First-principles data

Formula, Space group, System, Theory, Remark, Result, experiment
ZnO (zinc monoxide), P3m1, biaxially strained by +3.6% in the (0001) plane, BLYP, -, "hole mass (harmonic mean over directions) 0.492 m_e; energy relative to the unstrained cell 23.68 meV/atom; mean in-plane stress, positive in tension 7.705 GPa", unstrained ZnO (P63mc): hole mass = 0.59 m_e (overall value)
C₁₄H₁₈Au₂Cl₄N₂, C2/m, biaxially strained by +1.5% in the (001) plane, HSE06+D3, -, calculated band gap 2.8 eV, -
CH₇F₅N₆O₂S, P-1, -, CHGNet 0.3.0+D3(BJ) (machine-learned potential), doubtful: it relaxed to a cell whose proportions differ from the given one's by over 8%, volume 10 Å³/atom, "volume = 10.11 Å³/atom (293 K, diffraction)"
WV₃CN₂, Imm2, -, revTPSS, doubtful: it includes the strain energy of another functional's geometry, formation energy -0.7 eV/atom, -
Mo₅W₄Nb, P4/mmm, -, r²SCAN, -, lattice constant a 3.173 Å; lattice constant c 15.88 Å; density 13.59 g/cm³; mean distance to the nearest neighbour 2.740 Å, -
TiPbAs₂O₈, C2/m, -, PBEsol, -, formation energy -1.7 eV/atom, -
VZr₂HfTe₈, C2/m, -, r2SCAN+rVV10, -, density of states within about 0.4 eV of the Fermi level 0.368 states/eV per atom; spin polarisation near the Fermi level 40.15 %; largest spin moment on one atom 1.826 μB, -
ReSnTe₄, C2/m, -, r²SCAN, -, magnetic moment 0.2 μB/atom, -
α-SrSiO3, C2/c, -0.5% biaxial strain in the (010) plane, MACE-MPA-0 (machine-learned potential), -, volume 15 Å³/atom, "unstrained SrSiO3 (C2/c): volume = 14.92 Å³/atom (293 K, diffraction)"
Ni₃VSe₄, P-42m, -, HSE06, -, density of states within about 0.2 eV of the Fermi level 0.719 states/eV per atom, -
NiFeCaSi₂, I-4m2, -, rSCAN, doubtful: it includes the strain energy of another functional's geometry, formation energy -0.5 eV/atom, -
CSe2, Pa-3, at 0.5 GPa, rVV10, -, enthalpy relative to the Cmce structure 13.53 meV/atom, -
Al₃Ga₅TeSe₇, P3m1, at 3 GPa, rev-vdW-DF2, -, calculated band gap 0.3 eV, -
MoRePAs₃, Cm, -, r²SCAN, -, density of states within about 0.2 eV of the Fermi level 0.435 states/eV per atom, -
AlNi₂V, P4/mmm, biaxially strained by +2% in the (001) plane, HSE06, -, calculated band gap 0.0 eV, "unstrained AlNi2V (Heusler, Fm-3m): band gap = 0 eV (a metal, no gap)"
C₁₀H₆N₂O₄, P-1, at 1.5 GPa, rVV10, -, volume 9 Å³/atom, C10H6N2O4 (P-1) at ambient pressure: volume = 10.78 Å³/atom (diffraction)